Compound	Symmetry	Case	Method	Result	measured
Fe$_4$ScSi$_2$	P4$_2$/mnm, #136	(001) slab, 9.3 Å film	PBEsol	N(E) within ~0.2 eV of E$_F$ 0.920 states/eV per atom; spin polarization near the Fermi level -7.72 %; largest on-site spin moment 2.056 μB	-
Zn$_3$Ni$_2$Sr	P6/mmm, #191	-	HSE06	volume 16.9 Å³ per atom	-
La2Co7PtSi2	C2/m	-	LDA	N(E) within ~0.4 eV of E$_F$ 1.198 states/eV per atom; spin polarization near the Fermi level -42.11 %; largest on-site spin moment 0.836 μB	-
Al$_3$V$_5$	C2/m, #12	tungsten-for-vanadium substitution (W$_\text{V}$) (next to 4 Al and 8 V), 1 in 20	r2SCAN	ΔE$_{sub}$ 0.36 eV	-
NbCo2	Fd-3m	Sc substituting for Nb, 1 in 8	PBEsol	N(E) within ~0.4 eV of E$_F$ 1.451 states/eV per atom; spin polarization near the Fermi level -5.17 %	-
PtNi6	R-3	-	PBEsol+DMFT	largest persistent d-electron local moment in the paramagnet 0.331 μB; largest unscreened (instantaneous) d-shell local moment 1.048 μB; quasiparticle mass renormalisation 2.156	-
Zn$_3$Au$_2$	Fdd2, #43	(100) slab, 6.9 Å film	SG4	work function 4.55 eV	-
InSc$_7$	Fm-3m, #225	-	HSE06	N(E) within ~0.4 eV of E$_F$ 0.939 states/eV per atom	-
CoCu	Pmma	-	PBEsol	net magnetization 0.81 μB per atom	-
Sn$_2$Ag	I4/mmm, #139	neutral tin vacancy (VSn), 27-atom cell, Ag-rich	PET-OMat-S (machine-learned potential)	ΔE$_f$ 0.42 eV	-
Ag$_3$PtMg$_2$O$_6$	-	(010) slab, about 14 Å thick ({11-20} on the underlying hexagonal axes), with Ca for the outermost Mg	HISS	work function 4.52 eV	-
Nb$_2$La$_5$O$_{12}$	C2/m, #12	-	PBEsol	N(E) within ~0.4 eV of E$_F$ 0.105 states/eV per atom	-
IrBaAs$_2$	Cmcm, #63	(100) slab, 11.5 Å film	vdW-DF2	N(E) within ~0.2 eV of E$_F$ 0.442 states/eV per atom	-
Fe$_2$Mg	Fd-3m, #227	lead-for-magnesium substitution (PbMg), 1 in 8	HSE06	N(E) within ~0.4 eV of E$_F$ 0.436 states/eV per atom; spin polarization near the Fermi level -45.20 %; M$_{tot}$ per cell 41.66 μB; largest on-site spin moment 2.878 μB	-
AgCaSb	Pnma, #62	-	HSE06	volume 25.2 Å³ per atom	volume 24.75 Å³/atom (diffraction)
Al$_2$PBi	I-42d, #122	-	r2SCAN	heat of formation -0.32 eV per atom	-